Crystal & Symmetry & System & experiment & Theory & Remark & Calculated energy band gap [eV] \\
\hline
Al2Ir2Fe2MnTi & #115 & 100% unlike-species pairs, P-4m2 ordering & - & DFT (r2SCAN) & doubtful & 0.00 \\
C6H8N3O5Re & #2 & pressure: 4 GPa & - & DD-r²SCANH & - & 5.34 \\
AlAg2MgBa & #119 & -1% axial strain in the [110] direction & - & DFT (r2SCAN) & - & 0.00 \\
Sr2CuO3 & Immm & +3% biaxial strain in the (100) plane & unstrained Sr2CuO3 (single-chain cuprate, Immm): band gap 1.5 eV & LDA+U & - & 0.00 \\
Mn3Sn & P63/mmc & at 2 GPa & - & HSE12s & - & 0.00 \\
TaW3SSe7 & P3m1 & -0.5% uniaxial strain along [11-20] & - & GFN1-xTB (tight binding) & - & 0.00 \\
Ti2Mg2SrO7 & #1 & 67% unlike-species pairs, Cm ordering & - & DD-RSH-CAM & - & 3.49 \\
NbRbS3 & #38 & - & - & hybrid DFT (HSE06) & - & 0.65 \\
RhIrV2 & #65 & sheared by +5.4% between the [100] and [001] axes & - & v2-sregTM & - & 0.00 \\
CoFe2 & #164 & -2.4% biaxial strain parallel to (0001) & - & HSE12s & - & 0.00 \\
KNbO3 (potassium metaniobate) & #221 & +3% axial strain in the [001] direction & - & DD-PBE0 & - & 2.62 \\
Ta3Mn2Ag & P4/mmm & on the lattice of Hf3Mn2Ag & - & rev-vdW-DF2 & - & 0.00 \\